First-principles data

compound	symmetry	system	lab value	theory	remark	result
Rb₂CaMgCl₆	I4/m	-	-	r²SCAN+rVV10	-	formation energy -2.47 eV per atom
CaYOF₃	P4/nmm	-	-	r²SCAN+rVV10	-	formation energy -4.27 eV per atom
NbTc₂As	Fm3̄m	-	-	r²SCAN	-	net magnetic moment 0.00 μB per atom
WS2, doped with 10^20.3 cm⁻³ Nb, grown at 1100 °C with anion share 0	-	-	-	our DFT code (r²SCAN)	in holes, at the solubility limit	log10 of the doping limit per cm³ 20.37
rhombohedral yttrium oxychloride	-	-	-	r²SCAN	-	density 3.90 g/cm³; energy above competing phases -101 meV/atom; cohesive energy 6.19 eV/atom
SiO2: α-quartz with 1 N and 2 H added, and 1 O removed, structure b349d9	-	-	-	our DFT code (PBEsol)	-	energy from the start -0.73 eV
LiPb2Se6	I4/mcm	-	-	r²SCAN+rVV10	-	density 6.64 g/cm³; cohesive energy 3.14 eV/atom; states at Fermi level 0.464 per eV per atom
Rb2HfI6	Fm-3m	interstitial H	-	the study of a defect (r²SCAN+rVV10, against HSE06's band edges)	-	defect's formation energy in mid-gap, under the growth that favours it 2.04 eV; formation energy of interstitial H⁺ at the valence-band top 0.56 eV
Cd₂(PO₄)(OH)	Cc	-	-	r²SCAN+rVV10	-	density 5.16 g/cm³; energy above competing phases 30 meV/atom; cohesive energy 4.36 eV/atom
CaPdAs	P6₃/mmc	(101̄2) facet	-	r²SCAN	-	surface energy 0.84 J/m²
AlP (0.65 µm, 1e15 cm⁻³ doping)	-	-	-	GGA-PBEsol	-	energy above the binaries 0.0 meV per atom
niobium-doped WSe₂ with a dopant concentration of 10^20.65 cm⁻³, grown at 1100 °C and anion share 0.6	-	-	-	VASP (PBEsol)	-	log10 of the holes per cm³ 20.65; acceptor level 0.0789 eV; log10 of the solubility per cm³ 21.23; supersaturation -0.415 eV
Zr3Cu2As2Te2	R-3m	-	-	GGA-PBEsol	-	net magnetic moment 0.00 μB per atom
B₄O₅S	P1̄	-	-	r²SCAN+rVV10	-	volume 12.6 Å³ per atom
LiNiGa2	Fm-3m	(331) surface, no spin	-	r²SCAN+rVV10	-	surface energy 1.23 J/m²
BaAu₅	P6/mmm	-	volume = 21.23 Å³/atom (diffraction)	r²SCAN	-	volume 22.2 Å³ per atom
Tl₂HgO₂	I4/mmm	-	-	r²SCAN+rVV10	-	formation energy -0.50 eV per atom
strontium hydride chloride	P4/nmm	-	density = 3.52 g/cm³ (PbFCl type)	r²SCAN	-	density 3.51 g/cm³; energy above competing phases -49 meV/atom; cohesive energy 3.63 eV/atom
SnSe doped to 10^19.03 cm⁻³ with sodium, grown at 380 °C in 10^−2 bar of hydrogen with the anion chemical potential a fraction 1 of the way from the anion-poor to the anion-rich limit, and subsequently annealed at 250 °C	-	-	-	HSE (33% exact exchange) defect energies in mass action	in holes, at the solubility limit	log10 of the doping limit per cm³ 19.17
potassium arsenite	Pbcm	(100) facet	-	HSE06, with the vacuum from r²SCAN+rVV10	-	ionisation energy by HSE06 at the most stable face 6.38 eV; electron affinity by HSE06 1.36 eV
NbBS	R3̄m	-	-	r²SCAN	-	density 5.16 g/cm³; cohesive energy 6.23 eV/atom; states at Fermi level 0.19 per eV per atom
Ag₂MnTeO₆	P3̄1c	neutral O vacancy defect	-	r²SCAN+U	-	change of the net moment by a vacancy 0.00 μB
RbSb₄O₆I	P6/mmm	-	-	r²SCAN+rVV10	-	formation energy -1.45 eV per atom
Nd₃Cu₄Ge₄	Immm	(011) facet	-	RPBE	-	adsorption energy of H by RPBE -0.14 eV